DFT results

F4Ge in No. 217, external pressure of 3 GPa; HSE06+D3; volume: 14 Å³ per atom [lab value: F4Ge (I-43m) at ambient pressure: volume = 16.50 Å³/atom (diffraction)]
MgBeZnSe3 in P3m1; PBEsol; mean electron effective mass: 0.15 electron masses
In4SbAs5 in Imm2, on the lattice of In4GaAs5; PBEsol (remark: without LO-TO splitting); highest zone-center phonon frequency: 244 cm⁻¹
Br4Rb2Se in No. 139; GW (G0W0@PBEsol); calculated band gap: 4.0 eV
CuHfNbTa in No. 216; r²SCAN; resistivity at 300 K: 26 μΩ cm
HfMo3Nb2 in No. 38; r2SCAN+SOC; calculated band gap: 0.0 eV
AlMnNiW in No. 216; LDA; density of states within about 0.2 eV of the Fermi level: 1.161 states/eV per atom; mean Fermi velocity: 2.516 10⁵ m/s
Au2CdSnTe4 in No. 121; PET-OMAD-S (machine-learned potential) (remark: without LO-TO splitting); highest zone-center phonon frequency: 168 cm⁻¹
CaFS in No. 12; PET-MAD-S 1.6 (machine-learned potential); shear modulus (Hill average): 19.54 GPa; Young's modulus (Hill average): 53.22 GPa; Poisson's ratio (Hill average): 0.362
AcZn2PAs3N in Cm; HISS+SOC; calculated band gap: 1.1 eV
3C-CSi, [110]–[001] shear strain: +1.5%; r²SCAN; calculated band gap: 1.6 eV [lab value: unstrained CSi (3C, F-43m): band gap = 2.3 eV (indirect)]
rhombohedral AlBiO3; LAK (remark: doubtful: it includes the strain energy of another functional's geometry); formation energy: -2.3 eV per atom
VCr3 in Immm; r²SCAN; density of states within about 0.2 eV of the Fermi level: 0.499 states/eV per atom; mean Fermi velocity: 5.450 10⁵ m/s
PPtSr in No. 194; PBEsol; bulk modulus: 95 GPa
Au2GeSe4Zn in No. 82; HSE06; formation energy: -0.3 eV per atom
CN2Ta2Ti in No. 156, in the unit cell of TiW2CN2; optB86b-vdW; density of states within about 0.2 eV of the Fermi level: 0.512 states/eV per atom; spin polarisation near the Fermi level: 7.39 %; largest spin moment on one atom: 0.388 μB
Ag2C3Cs2Si in No. 25; r2SCAN+D3(BJ); volume: 33 Å³ per atom
Au3In2Ti in No. 123; PBEsol; density: 12.99 g/cm³; mean distance to the nearest neighbour: 2.866 Å; lattice constant a: 3.183 Å; lattice constant c: 10.96 Å; mean distance from the Au site to its first shell of neighbours: 3.010 Å
In3VZr2 in No. 166; PET-OMat-S (machine-learned potential); volume: 21 Å³ per atom
ordered Mg0.2Zn0.8Se0.2S0.4Te0.4 in No. 8; SevenNet-0 (machine-learned potential); transverse speed of sound in a polycrystal: 1.912 km/s; elastic Debye temperature: 218.8 K
Cd3HgSe3Te3Zn2 in No. 8; optPBE-vdW; energy of mixing from Cd3HgZn2Te6 and Cd3HgZn2Se6 in the Cm structure: 9.391 meV/atom
Ir4Ni in No. 166, ε_biax = -3% in the (0001) plane, all other strains zero; r²SCAN; lowest optical phonon at the zone centre (negative if imaginary): 72.46 cm⁻¹
AlGaS3 in No. 9; r2SCAN+D3(BJ)-ATM; calculated smallest direct gap: 2.817 eV
Ga2SnTe in No. 122; PET-MAD-S 1.6 (machine-learned potential); formation energy: -0.2 eV per atom
NbO in Pm-3m; PBEsol+DMFT; largest lasting moment of a d shell in the paramagnet: 0.110 μB; largest instantaneous moment of a d shell: 1.581 μB; mass enhancement of the quasiparticles: 1.129
Ca3GaO in Pm-3m; optB88-vdW; volume: 22 Å³ per atom
ordered BaSe0.75Te0.25 in No. 139; r2SCAN+D3(BJ); lowest optical phonon at the zone centre (negative if imaginary): 48.94 cm⁻¹; mean electronic relative permittivity: 4.953; long-wavelength refractive index (mean over directions): 2.225; birefringence (extraordinary less ordinary index): 0.000
CuGa2LiSe4 in No. 82, under uniaxial strain of +1.5% in the [110] direction; r²SCAN; lattice constant c: 10.95 Å; density: 4.836 g/cm³; mean distance to the nearest neighbour: 2.433 Å; shortest distance from Ga to its first shell of neighbours: 2.418 Å; longest distance from Ga to its first shell of neighbours: 2.436 Å; mean transverse strain: -0.424 %
YCuSeTe in R-3m; PBEsol; mean electron effective mass: 0.82 electron masses
ordered Mg0.25Cd0.25Hg0.5Se in No. 6; r2SCAN+D3(BJ)-ATM; mean electron effective mass: 0.08 electron masses
As2Cu2Nb in No. 164; HSE06 (remark: without LO-TO splitting); highest zone-center phonon frequency: 234 cm⁻¹
LaNRu2Si2 in No. 139; HSE06; formation energy: -1.1 eV per atom